According to WC, the (11-20) facet of InAlBAs3 (space group P3m1) (3.9 Å thick film) has an electron affinity of 3.87 eV.

According to DFT (PBEsol), Ge2BiSb3Se8 (space group Cm) has a cell volume per atom of 26.8 Å^3/atom.

According to DFT (PBEsol), Li9Bi2Sb (space group Immm) has an enthalpy of formation of -0.60 eV atom⁻¹.

According to DFT (PBEsol), ilmenite-type ZnSiO3 (space group R-3) has an enthalpy of formation of -2.28 eV atom⁻¹. When ZnSiO3 (phase not stated) is measured, the formation enthalpy is -1260 kJ/mol (298 K).

At the PET-OMat-S (machine-learned potential) level, the (100) facet of AgAuPdSn (space group Pmn2_1) (9.4 Å thick film) shows a surface energy σ of 0.65 J/m².

According to RPBE+D3, the (11-20) facet of trigonal barium silicide (space group P-3m1) (6.1 Å thick film) has a density of electronic states g(E) within roughly 0.2 eV on either side of the Fermi level of 0.508 states/eV per atom.

According to DFT (PBE), the (110) facet of MoRu2Al (space group Fm-3m) (8.6 Å thick film) (remark: doubtful: it includes the strain energy of another functional's geometry) has a surface energy σ of 2.10 J/m².

At the r2SCAN meta-GGA level, HfTaN2 (space group P-6m2) shows a density of electronic states g(E) within roughly 0.4 eV on either side of the Fermi level of 0.334 states/eV per atom.

According to PBE+D3(BJ), Al substituting for Mo (site 1 of 3) in NbMo3S8 (space group Pmm2) (1 in 6) (remark: doubtful) has a density of electronic states g(E) within roughly 0.4 eV on either side of the Fermi level of 0.470 states/eV per atom.

According to DFT (PBEsol), CeB2C2 (space group P4/mbm) (remark: doubtful: the run may have ended in a false, metastable or unconverged electronic or spin state) has a density of electronic states g(E) within roughly 0.4 eV on either side of the Fermi level of 0.636 states/eV per atom and a largest atomic spin magnetic moment of 0.000 Bohr magnetons. In experiments on it, the ordered moment is 1.5 μB (for Ce, 4.7 K, neutron powder diffraction).

According to r2SCAN+rVV10, HfTi3O8 (space group C222) has a computed band gap Eg of 2.72 eV.

According to PBEsol+D3(BJ), the (11-20) facet of MgZn3O4 (space group P3m1) (6.6 Å thick film) has a computed direct gap Eg,dir of 1.936 eV. In experiments on MgZn3O4 (alloy, P63mc), the band gap is 3.83 eV (film, optical absorption).